cubic TcN in F-43m was studied in AM05 (remark: doubtful: it includes the strain energy of another functional's geometry), where its E − E(NiAs-type) equals 74.90 meV/atom.
monoclinic La2ScAlO6 in C2/m was studied in SevenNet-0 (machine-learned potential), where its formation energy equals -3.44 eV/atom.
Within DFT-PBE, monoclinic H2PbFe2As2O10 in C2/m (AFM, alternating (110) planes) is found to have an atomic volume of 12.0 A^3/atom. In experiments on H2PbFe2As2O10 (C2/m), the volume is 11.50 Å³/atom (diffraction).
Within DFT (LDA), tetragonal BaSrO20 in P422 is found to have a computed band-gap energy of 0.00 eV.
K3S2O in P3 (-0.8% biaxial strain in the (0001) plane) was studied in DFT-PBE (remark: doubtful), where its hole effective mass mh* harmonically averaged over directions equals 3.709 m_e.
PbB2GeO6 in R-3 (+3% biaxial strain in the (0001) plane) was studied in SevenNet-0 (machine-learned potential), where its atomic volume equals 11.6 A^3/atom.
monoclinic AgInCuSn in Pm (under uniaxial strain of -2% in the [001] direction) was studied in DFT (LDA), where its density of states within about 0.2 eV of the Fermi energy equals 0.345 states/eV per atom.
Within SevenNet-l3i5 (machine-learned potential), trigonal TaMoN2 in P-3m1 is found to have a K0 of 237 GPa.
hexagonal SnC in P6_3mc was studied in PET-MAD-S 1.6 (machine-learned potential), where its atomic volume equals 16.1 A^3/atom.
Within DFT-PBEsol, tetragonal TiNbCo4Al2 in P-4m2 (remark: doubtful: it includes the strain energy of another functional's geometry) is found to have a formation energy of -0.28 eV/atom.
CuPt-ordered Ga2PAs in R3m (+1.5% equibiaxial strain in (0001)) was studied in DFT-PBE, where its minimum optical phonon frequency ω_min at the Γ point (imaginary modes negative) equals 69.79 cm⁻¹.
Within r²SCAN+D3(BJ), an ultrathin sheet of CaCdCl4 is found to have a conduction band minimum below the vacuum level of 3.58 eV.